Calculated properties

AK13 predicts that tetragonal SrAgSCl (P4/nmm, #129) (-2.4% strain applied along the [001] axis) has a mean high-frequency relative permittivity of 4.450 and a zero-frequency electronic refractive index (directional average) of 2.109. BEEF-vdW predicts that V4Rh (C2/m) has a ΔH_f of -0.21 eV atom⁻¹. AM05 gives cubic CsInCl₃ (Fm-3m, #225) a ΔH_f of -1.60 eV atom⁻¹. Experimentally, unstrained NbPO5 (P4/n) has a volume of 11.97 Å³/atom (298 K, diffraction). SevenNet-0+D3(BJ) (machine-learned potential) predicts that high-temperature tetragonal niobium oxyphosphate (-0.8% equibiaxial strain in (100)) has an average volume per atom of 12.2 Å^3/atom. GGA-PBEsol predicts that orthorhombic Cs₂K₂H₃Br (Pmmm, #47) has a polycrystalline shear modulus in the Voigt-Reuss-Hill approximation of 4.28 GPa, a Young's modulus E in the Hill approximation of 11.49 GPa, a maximum phonon frequency at Γ (simulation cell) of 672.5 cm-1, a Poisson's ratio from the Hill-averaged bulk and shear moduli of 0.342, a polycrystalline longitudinal sound velocity of 2.546 km/s and a v_t (polycrystal) of 1.248 km/s. PBEsol+SOC predicts that cubic Ag₃AsSe₄ (P-43m, #215) (-1.6% equibiaxial strain in (111)) has a density of states N(E) averaged over approximately E_F ± 0.2 eV of 0.417 states/eV per atom. TM gives BaPtCd3 (I4mm) a density of states N(E) averaged over approximately E_F ± 0.2 eV of 0.508 states/eV per atom. HSE06 gives Cs2KMoBr3F3 (Fmm2) a theoretical density of 3.939 g/cc, an average nearest-neighbor distance of 2.578 Å, an a-axis length of 9.329 Å, a cell length b of 11.63 Å, a lattice constant c of 10.85 Å and an average nearest-neighbor distance for bromine atoms of 2.634 Å. r²SCAN+SOC predicts that hexagonal WZrGe₂ (P-6m2, #187) (in the WTiGe₂ lattice) has a calculated energy band gap of 0.00 eV. r²SCAN gives hexagonal Au₃Zn (P-6m2, #187) an intrinsic resistivity at 300 K of 9.4 micro-ohm cm. mBJ predicts that NaIrS2 (R3m) has a hole effective mass (harmonic mean over directions) of 1.157 m0. HSE06 gives monoclinic MoRu (P2₁/m, #11) a density of states N(E) averaged over approximately E_F ± 0.2 eV of 0.825 states/eV per atom.